With r²SCAN+D3(BJ), we obtain for a sheet of In2TeSe (space group P63mc) (1 layer) a hole mass (harmonic mean over directions) of 0.239 m_e.

With hybrid DFT (HSE06), we obtain for the (110) surface of zinc-blende CdO (film 7.1 angstroms in thickness) a calculated smallest direct gap of 1.741 eV. In the lab, bulk CdO (rock salt, Fm-3m) shows a smallest direct gap of 2.3 eV.

Calculations on the (11-20) surface of YbNaS2 (space group R-3m, rhombohedral) (film 7.7 angstroms in thickness) with hybrid DFT (HSE06) (remark: 4f levels left out) yield an electron affinity of 2.2 eV.

Calculations on PdSeO3 (space group P21/m, monoclinic) with rev-vdW-DF2 yield a volume of 15 Å³/atom. Experimentally, it has a volume of 15.14 Å³/atom (193 K, diffraction).

With r²SCAN+D3(BJ)-ATM, we obtain for the (010) surface of BaZnF4 (space group Cmc21) (7.3 Å film) a surface energy of 0.4 J/m2.

Calculations on a neutral La-on-Cu antisite in LaCu2Ge2 (space group I4/mmm) (25-atom cell, from the pure elements) with DFT (r2SCAN) yield a formation energy of 2.5 eV.

With PET-OMAD-S+D3(BJ) (machine-learned potential), we obtain for WSSe (space group P-3m1, trigonal) a volume of 18 Å³/atom.

Calculations on neutral H_i in fcc Au (periodic cell with 27 atoms) with PW91 (remark: doubtful) yield a density of states within about 0.4 eV of the Fermi level of 0.277 states/eV per atom.

With DFT-LDA, we obtain for a (001) surface slab of Cr (~10 Å thick, outermost Cr replaced by Mn) (remark: doubtful) a calculated band gap of 0.0 eV.

Calculations on N substituting for F in Ag2F (space group P-3m1) (1 in 9) with DFT-LDA yield a substitution energy of 5.4 eV.

Calculations on polar orthorhombic ZrO2 with HSE06@PBE yield a calculated band gap of 5.8 eV. Experimentally, ZrO2 (P21/c) has a band gap of 5.5 eV.

With DFT (PBEsol), we obtain for the (100) surface of Mn2CeGe2 (space group I4/mmm, tetragonal) (film 7.9 angstroms in thickness) (remark: doubtful) a magnetic moment of 0.8 μB/atom.

Calculations on Ge_In in InSc2N3 (space group P-3m1, trigonal) (+3% equibiaxial strain in (0001) ∥ cubic {111}, replacing 1 in every 4) with DFT-LDA yield a substitution energy of 1.3 eV.

With DFT (r2SCAN), we obtain for Ge_Si (site 2 of 2) in ZrHfCo4Si4 (space group P4/mmm, tetragonal) (12.5% Ge doping) a density of states within about 0.4 eV of the Fermi level of 0.505 states/eV per atom.

Calculations on the (010) surface of NbTaO5 (space group P21/m, monoclinic) (film 5.8 angstroms in thickness) with DFT (PBE) yield a calculated smallest direct gap of 2.508 eV.

With DFT (PBE), we obtain for Zn_Al (site 1 of 2) in Al2ScYN4 (space group P2/m, monoclinic) (1/8 substitution) (remark: doubtful) a net spin moment of the cell of 0.000 μB and a largest spin moment on one atom of 0.000 μB.

Calculations on ScGa2AlO6 (space group R3) with DFT (PBEsol) yield a bulk modulus of 211 GPa.

With DFT (PBEsol), we obtain for the (001) surface of scheelite WSrO4 (space group I41/a, tetragonal) (film 11.8 angstroms in thickness) an electron affinity of 2.9 eV.

With PET-OMAD-S (machine-learned potential), we obtain for the (101) surface of Ir2BaP2 (space group I4/mmm, tetragonal) (film 3.8 angstroms in thickness) a surface energy of 1.2 J/m2.

With DFT (PBE), we obtain for Sn_Ge in Pd4GeSi3 (space group R3, rhombohedral) (1/4 substitution) a substitution energy of 0.3 eV.

Calculations on Ta_Ti in PtTiSe4 (space group P-3m1, trigonal) (1/4 substitution) with PBE+D3(BJ) yield a substitution energy of 1.1 eV.

With r²SCAN+D4, we obtain for ZnSe (space group P4/nmm, tetragonal) a volume of 23 Å³/atom. When ZnSe (F-43m) is measured, the volume is 22.76 Å³/atom (diffraction).

Calculations on neutral V_Sn in SnCdO3 (space group R32, rhombohedral) (30-atom simulation cell, with respect to the elemental phases) with DFT (r2SCAN) yield a formation energy of 11.1 eV.

With PET-MAD-S 1.6 (machine-learned potential), we obtain for ZrTiGe2Si2 (space group C2) a bulk modulus of 111 GPa.